Simulation summary

wurtzite aluminium arsenide, biaxially strained by -3% in the (10-10) plane by AM05 -> volume per atom 22.4 Å³ per atom [experiment: unstrained AlAs (F-43m): volume = 22.67 Å³/atom (diffraction)]